BEEF-vdW predicts that AlLiSi2O6 (C2/c) has an orientation-averaged shear modulus G of 73.7 GPa, an isotropic Young's modulus of 186 GPa, an aggregate Poisson's ratio of 0.261, an elastic modulus C11 of 201 GPa, an elastic modulus C12 of 78.2 GPa and an elastic modulus C13 of 99.5 GPa. As measured, it has a shear modulus of 72 GPa (spodumene, single crystal, 298 K, isotropic average) and a Poisson's ratio of 0.26 (spodumene, isotropic Voigt-Reuss-Hill average from single-crystal elastic constants). As measured, AlLiSi2O6 (keatite type, P41212) has a Young's modulus of 118 GPa (ceramic).

r2SCANh predicts that BaKB5O9 (P21/c) has a calculated energy band gap of 6.49 eV.

evGW0 predicts that 3C-GaP (r2SCAN-optimized structure) has a calculated minimum direct energy gap of 2.99 eV. As measured, it has a smallest direct gap of 2.9 eV.

GGA-PBE predicts that rock-salt TmTe (Fm-3m) (4f electrons in the valence) (remark: the same as its TO mode, since it is a metal in this method) has a LO(Γ) frequency of 119 1/cm. In the lab, it shows a zone-centre LO phonon of 146 cm⁻¹ (IR reflectivity).

BEEF-vdW predicts that CuV2S4 (Fd-3m) has a mean atomic volume of 17.6 Å^3/atom.

r2SCAN+D3 predicts that pyrite-type SiP2 (Pa-3) has a unit cell dimension a of 5.692 Å. When SiP2 (Pa-3) is measured, a = 5.681 Å (diffraction).

HSE gives NbSbO4 (Pna21) a heat of formation of -2.15 eV per atom.

r2SCAN+rVV10 predicts that rock-salt BaS (Fm-3m) has a unit cell dimension a of 6.392 Å. In experiments on it, a = 6.39 Å (rock salt).

PET-OMAD, Reuss's bound at 300 K, on a structure that the potential relaxed and DFT didn't predicts that cadmoselite (CdSe) has a compression modulus of 50 GPa. As measured, it has a bulk modulus of 53 GPa (wurtzite).

r2SCAN+D4 predicts that cesium thallium silver bromide (Cs2TlAgBr6) (Fm-3m) has a heat of formation of -1.21 eV per atom.

r²SCAN gives siderite (FeCO3) a spin contribution to the Fe magnetic moment of 3.43 μ_B. In the lab, FeCO3 (R-3c) shows an ordered moment of 5 μB (calcite type, for Fe, neutron diffraction).

r2SCAN+D4 gives K3SbS4 (Cmc21) a highest phonon frequency as q → 0 including the nonanalytic term of 389 1/cm.

GGA-PBEsol gives MoSi2-type CuHf2 a heat of formation of -0.16 eV per atom.

B3LYP gives Bi2Mo2O9 (P21/c) a unit cell dimension a of 12.126 Å, a cell parameter along the b axis of 11.031 Å, a lattice constant c of 17.246 Å and a β angle of 134.66 degrees.

QSGW with the vertex predicts that B1 LiCl (r2SCAN-optimized structure) has a calculated minimum direct energy gap of 9.67 eV. In experiments on it, the band gap is 9.5 eV (rock-salt, approximate).

evGW0 gives ZnCaOS (P63mc) (r2SCAN-optimized structure) a calculated minimum direct energy gap of 4.80 eV. When it is measured, the optical gap is 4.5 eV (the peak of the host exciton's band, not its onset, at 10 K, by luminescence excitation spectroscopy, on a powder).

HSEsol predicts that δ3-MoN has a mean atomic volume of 9.7 Å^3/atom. Experiment gives it a volume of 10.01 Å³/atom (diffraction).

r2SCAN+D3 predicts that alpha-KNO3 (Pnma) has a unit cell dimension a of 6.130 Å, a cell parameter along the b axis of 5.398 Å and a lattice constant c of 9.147 Å. Experimentally, KNO3 (Pnma) has a = 5.41 Å (oP20, on the paper's own axes).

LAK gives shandite Sn2Co3S2 a spin contribution to the Co magnetic moment of 1.58 μ_B. In experiments on Sn2Co3S2 (R-3m), the ordered moment is 0.3 μB (rhombohedral shandite, for Co, earlier transport measurements as cited).

RPBE gives CsOH (Cmc21) a mean atomic volume of 27.9 Å^3/atom.

r2SCANh predicts that ZnB12O24H10 (P21/c) (geometry: r2SCAN-rVV10) has a calculated minimum direct energy gap of 7.52 eV.

optB86b-vdW predicts that cubic Y2O3 has a mean atomic volume of 14.9 Å^3/atom. In experiments on it, the volume is 14.89 Å³/atom (diffraction).

SCAN predicts that La5Si3 (I4/mcm) has a unit cell dimension a of 8.010 Å and a lattice constant c of 14.020 Å. When La5Si3 (I4/mcm) is measured, a = 7.95, c = 14.04 Å (Cr5B3 type).

r2SCANh predicts that KBO2 (R-3c) has a calculated energy band gap of 5.68 eV.

vdW-DF3-opt2 predicts that Hf2SnC MAX phase (P63/mmc) has a heat of formation of -0.82 eV per atom.

r2SCAN0 gives Rb4Ge(P2S6)2 (C2/c) a calculated energy band gap of 4.30 eV. Measurements on Rb4Ge(P2S6)2 (monoclinic) find a band gap of 3.0 eV.

r2SCAN+rVV10 gives α-Ta2SrO6 a mean atomic volume of 13.0 Å^3/atom. Experiment gives it a volume of 13.12 Å³/atom (diffraction).

MS2 predicts that wolframite WNiO4 has a heat of formation of -1.84 eV per atom. In experiments on WNiO4 (P2/c), the formation enthalpy is -270.9 kcal/mol (298 K).

r2SCAN+rVV10, corrected for spin-orbit coupling predicts that zinc blende InSb has a heat of formation of -0.20 eV per atom. Experiment gives it a formation enthalpy of -30.5 kJ/mol, or -0.158 eV/atom.

SCAN gives strontium cadmium antimonide (SrCd2Sb2) (P-3m1) a heat of formation of -0.58 eV per atom.

G0W0@r2SCAN gives tetragonal TlSe (geometry: r2SCAN-rVV10) a calculated minimum direct energy gap of 1.36 eV. In experiments on it, the smallest direct gap is 0.99 eV (in the basal plane, polarised optical measurement).

HSE06+D3 gives Sr-åkermanite (MgSr2Si2O7) (P-421m) a heat of formation of -3.19 eV per atom. Experiment gives it a formation enthalpy of -921.74 kcal/mol (298 K).